We ran HSE06 on C3Ge4Si in I-42m (+4.5% biaxial strain in (100), no Poisson relaxation) and found that its computed lowest direct band-gap energy E_dir is 0.872 eV, its E_strained − E_unstrained is 57.68 meV atom⁻¹ and its direction-averaged in-plane stress σ_ip (positive for tension) is 13.27 GPa.
We ran rev-vdW-DF2 on Al5As3Se3 in Pmm2 and found that its computed lowest direct band-gap energy E_dir is 1.278 eV.
We ran TASK on Xe in P63/mmc (under an applied pressure of 4 GPa) and found that its computed lowest direct band-gap energy E_dir is 9.694 eV. Experimentally, Xe (Fm-3m) at ambient pressure has a band gap of 9.28 eV (experimental value quoted from Haensel et al.).
We ran LDA on Cs2MgSe4Sn in I-42m and found that its computed lowest direct band-gap energy E_dir is 1.737 eV.
When MgPb4S3Se2 in I4mm (+1.5% shear deformation between [100] and [001]) is calculated with r2SCAN+rVV10 (remark: doubtful: the cells may differ in a second way, such as a distortion that only some of them made, so their differences needn't come from the stated change), the computed lowest direct band-gap energy E_dir is 0.966 eV.
We ran QSGW on SrPbTe2 in P4/mmm (on the lattice of CaPbTe2) and found that its computed lowest direct band-gap energy E_dir is 1.661 eV.
When C4CoLiO4 in P-43m is calculated with DD-RSH-CAM, the computed lowest direct band-gap energy E_dir is 7.521 eV.
We ran HSE06@PBE on ordered MoTe1.75Se0.25 in Cm ((100) biaxial strain, ε = -2.4%) and found that its computed lowest direct band-gap energy E_dir is 1.195 eV.
When ordered Mg0.4Zn0.6S0.8Te0.2 in R3m is calculated with HSE06, the computed lowest direct band-gap energy E_dir is 1.158 eV and the median optical transition energy is 6.954 eV.
When Lu3In3Se2S4 in P1 is calculated with HSE06, the computed lowest direct band-gap energy E_dir is 1.411 eV.
We ran HSEsol on F2O in Pnma (under an applied pressure of 4 GPa) and found that its computed lowest direct band-gap energy E_dir is 5.034 eV.
When AsB7N3P3 in Imm2 (under an applied pressure of 4 GPa) is calculated with HSE06, the computed lowest direct band-gap energy E_dir is 1.085 eV.
We ran r2SCAN+D3(BJ) on MoSe4Te2W2 in P3m1 (+1.5% biaxial strain in (0001), no Poisson relaxation) and found that its computed lowest direct band-gap energy E_dir is 0.749 eV.
When stillwellite-type BO5PPb ((10-10) biaxial strain, ε = -1.2%) is calculated with B3PW91, the computed lowest direct band-gap energy E_dir is 6.549 eV and the median optical transition energy is 12.05 eV.
We ran LDA on O2S in P21 (under an applied pressure of 0.5 GPa) and found that its computed lowest direct band-gap energy E_dir is 3.145 eV.
When ordered Al0.5Ga0.5NbO4 in Cm (-0.5% [001] uniaxial strain) is calculated with GW (G0W0@r2SCAN), the computed lowest direct band-gap energy E_dir is 5.819 eV.
We ran r2SCAN on AgLuS2 in I41md (under an applied pressure of 3 GPa) and found that its computed lowest direct band-gap energy E_dir is 2.820 eV.
We ran HSE06 on AgCaFTe in P4/nmm (+0.5% [001] uniaxial strain) and found that its computed lowest direct band-gap energy E_dir is 2.150 eV, its E_strained − E_unstrained is 0.048 meV atom⁻¹ and its uniaxial stress σ (positive in tension) is 0.255 GPa.
When In3Ga2P3Sb2 in Imm2 is calculated with SCAN0, the computed lowest direct band-gap energy E_dir is 1.172 eV.
We ran HSE06 on MgPb2Se3 in Immm (+3% biaxial strain in (001), no Poisson relaxation) and found that its computed lowest direct band-gap energy E_dir is 1.651 eV, its hole eff. mass (directional harmonic avg.) is 0.225 m_e, its E_strained − E_unstrained is 17.11 meV atom⁻¹ and its direction-averaged in-plane stress σ_ip (positive for tension) is 3.260 GPa.
We ran GW (G0W0@PBE) on perovskite CaH3Rb and found that its computed lowest direct band-gap energy E_dir is 5.848 eV.
We ran TASK on post-perovskite CaO3Pt (+0.75% shear deformation between [100] and [010]) and found that its computed lowest direct band-gap energy E_dir is 1.808 eV.
When Br3KPb in R-3c is calculated with evGW0@r2SCAN, the computed lowest direct band-gap energy E_dir is 3.935 eV.
When Cl10H6Pb4Si4 in P-1 (-1.2% [100] uniaxial strain) is calculated with TASK, the computed lowest direct band-gap energy E_dir is 2.868 eV.